Calculated properties

With DFT (PBEsol), we obtain for C4H14I2CoN2O6 in P21/c (remark: doubtful) a mh* (harmonic average over directions) of 4.627 mₑ.
With r2SCAN meta-GGA, we obtain for rhombohedral InScNa2Cl6 in No. 146 (50% unlike-species pairs, R3 ordering) a mh* (harmonic average over directions) of 3.137 mₑ.
With DFT (PBEsol), we obtain for trigonal actinium oxide in No. 164 (-3% biaxial (0001) strain at constant perpendicular cell length) a mh* (harmonic average over directions) of 1.065 mₑ, an elastic strain energy of 34.77 meV atom⁻¹ and a mean biaxial stress (tension positive) of -10.92 GPa.
With r²SCAN+D3(BJ), we obtain for triclinic C14H14F2N2OZn in No. 2 (remark: doubtful) a mh* (harmonic average over directions) of 1.824 mₑ.
With r2SCAN meta-GGA, we obtain for rhombohedral HgCd6Se7 in No. 160 a mh* (harmonic average over directions) of 0.211 mₑ.
With r2SCAN meta-GGA, we obtain for tetragonal ZrAu3NaTe4 in No. 111 (-3.6% biaxial (100) strain at constant perpendicular cell length) (remark: doubtful) a mh* (harmonic average over directions) of 0.546 mₑ.
With BLYP, we obtain for trigonal ZnMg5Se3Te3 in No. 156 (ε_biax = +0.75% in the (11-20) plane) a mh* (harmonic average over directions) of 0.375 mₑ, an elastic strain energy of 0.767 meV atom⁻¹ and a mean biaxial stress (tension positive) of 0.514 GPa.
Calculations on monoclinic SbAs3Te6 in No. 11 (ε_biax = +3.6% in the (001) plane) with r2SCAN meta-GGA yield a mh* (harmonic average over directions) of 0.374 mₑ, an elastic strain energy of 9.603 meV atom⁻¹ and a mean biaxial stress (tension positive) of 1.284 GPa.
With r2SCAN meta-GGA, we obtain for cubic TiMg6O8 in No. 225 a mh* (harmonic average over directions) of 1.991 mₑ.
With vdW-DF-cx, we obtain for orthorhombic PbH3BrClF in No. 62 a mh* (harmonic average over directions) of 2.738 mₑ.
With DFT (PBEsol), we obtain for rhombohedral SnMgPb2Te4 in No. 160 a mh* (harmonic average over directions) of 0.121 mₑ.
Calculations on C2H6N10O2 in P-1 (at 1.5 GPa) with rVV10 (remark: doubtful: two programs disagree under rVV10) yield a mh* (harmonic average over directions) of 2.994 mₑ.
With mBJ, we obtain for tetragonal strontium nickel tungstate (uniaxial [001] strain of -1%) (remark: doubtful) a mh* (harmonic average over directions) of 0.759 mₑ.
With r²SCAN+rVV10, we obtain for Sr3Mg2Ag2As4 in P-3m1 a mh* (harmonic average over directions) of 0.103 mₑ.
Calculations on ZrS3 in Cmcm (at 1.5 GPa) with rMS-RPBEl yield a mh* (harmonic average over directions) of 1.089 mₑ. When ZrS3 (P21/m) at ambient pressure is measured, the hole mass is 0.87 m_e (along b, nano-ARPES).
With r2SCAN meta-GGA, we obtain for gamma-silicon nitride (uniaxial [110] strain of -0.8%) (remark: doubtful) a mh* (harmonic average over directions) of 0.740 mₑ.
Calculations on orthorhombic CaSr2Se3 in No. 63 (sheared by +3.38% between the [001] and [010] axes) with r2SCAN meta-GGA yield a mh* (harmonic average over directions) of 0.403 mₑ, an elastic strain energy of 2.397 meV atom⁻¹ and a σ_shear of 0.764 GPa.
With vdW-DF3-opt2, we obtain for hexagonal krypton in No. 194 a mh* (harmonic average over directions) of 1.953 mₑ, a VRH shear modulus G of 2.33 GPa, a Young's modulus (Voigt–Reuss–Hill average) of 5.89 GPa, a C11 of 7.53 GPa and a C12 of 3.12 GPa.
Calculations on alpha-PbO2-type tin dioxide (ε_biax = -1.5% in the (100) plane) with HSE06 hybrid DFT (remark: doubtful) yield a mh* (harmonic average over directions) of 1.491 mₑ.
Calculations on triclinic C11H13ClN2O in No. 2 with rVV10 (remark: doubtful) yield a mh* (harmonic average over directions) of 3.883 mₑ.
With DFT-LDA, we obtain for hexagonal ordered Li3As0.5Sb0.5 in No. 187 a mh* (harmonic average over directions) of 0.422 mₑ, a VRH shear modulus G of 28.93 GPa, a Young's modulus (Voigt–Reuss–Hill average) of 68.12 GPa, a C11 of 87.38 GPa and a C12 of 21.02 GPa.
With r²SCAN+rVV10, we obtain for monoclinic C10H10Br2N2Pd in No. 12 (-3% biaxial (100) strain at constant perpendicular cell length) (remark: doubtful) a mh* (harmonic average over directions) of 2.867 mₑ.
With TASK, we obtain for hexagonal zinc telluride in No. 181 (at 8 gigapascals) a mh* (harmonic average over directions) of 0.344 mₑ. In experiments on ZnTe (zincblende, F-43m) at ambient pressure, the hole mass is 0.6 m_e.
Calculations on triclinic C18H12F4 in No. 2 (uniaxial ε_[010] = +2%, ε⊥ = 0) with rVV10 (remark: doubtful) yield a mh* (harmonic average over directions) of 0.597 mₑ.